At the PBEsol level, Ag3AuSb4Te4 (P1) (Cm order) shows a DOS near EF (about ±0.4 eV) of 0.301 states/eV per atom.
According to PBEsol+D3(BJ), C10H6Br2AuI4N2 (P-1) (remark: doubtful: a missing or small moment may come from starting with too little spin, or none) has a DOS near EF (about ±0.4 eV) of 0.112 states/eV per atom.
At the r2SCAN level, Zn4InPbSi2As8 (Amm2) (uniaxial strain ε = -1% along [010]) shows a DOS near EF (about ±0.4 eV) of 0.293 states/eV per atom, an E_strain of 0.521 meV/atom and a uniaxial tensile stress (negative in compression) of -0.621 GPa.
At the rev-vdW-DF2 level, Sn2In2Te5 (P3m1) (P3m1 ordering, 36% unlike pairs) shows a DOS near EF (about ±0.4 eV) of 0.372 states/eV per atom and a total energy with respect to the P-3m1 configuration with 29% unlike-atom pairs of -2.839 meV/atom.
According to HSE06+D3(BJ), Hf2ZrNbS8 (P3m1) has a DOS near EF (about ±0.4 eV) of 0.146 states/eV per atom.
According to SCAN+rVV10, C8H7Cl4N2O2 (P2_1/m) has a DOS near EF (about ±0.4 eV) of 0.051 states/eV per atom.
According to PBEsol, CrPt2Cd (P4/mmm) has a DOS near EF (about ±0.4 eV) of 0.705 states/eV per atom and a maximum site-projected spin moment of 2.070 μB.
At the HSE06 level, RhIn2 (Pnma) shows a DOS near EF (about ±0.4 eV) of 0.300 states/eV per atom and an energy difference ΔE with respect to the Fm-3m phase of -43.63 meV/atom.
According to PBEsol, ZrTi7N4 (Amm2) (+0.8% uniaxial strain along [100]) has a DOS near EF (about ±0.4 eV) of 0.523 states/eV per atom, an E_strain of 0.926 meV/atom and a uniaxial tensile stress (negative in compression) of 3.022 GPa.
At the HSE06 level, CaCuAuSn2 (Cm) shows a DOS near EF (about ±0.4 eV) of 0.312 states/eV per atom.
At the optB86b-vdW level, C6H10Te6 (C2) (6 GPa) shows a DOS near EF (about ±0.4 eV) of 0.168 states/eV per atom.
At the AM05 level, ScFeGe (I4/mmm) (antiferromagnetic order between adjacent (001) planes) shows a DOS near EF (about ±0.4 eV) of 0.689 states/eV per atom and a maximum site-projected spin moment of 0.184 μB. As measured, ScFeGe (P-62m) has an ordered moment of 0.53 μB (for Fe, at 4 K, by neutron diffraction, on a single crystal).
According to r2SCAN, Zr3Ge2SiN8 (R3m) has a DOS near EF (about ±0.4 eV) of 0.103 states/eV per atom.
At the LDA level, AuGa2Sb3As6 (P3m1) shows a DOS near EF (about ±0.4 eV) of 0.339 states/eV per atom.
At the N12 level, CaIn5O8 (F-43m) shows a DOS near EF (about ±0.4 eV) of 0.091 states/eV per atom.
At the WC level, Fe4PdPtB4 (P4/m) (spins ferromagnetic) shows a DOS near EF (about ±0.4 eV) of 0.723 states/eV per atom, a spin polarization near EF of -27.28 % and a maximum site-projected spin moment of 1.825 μB.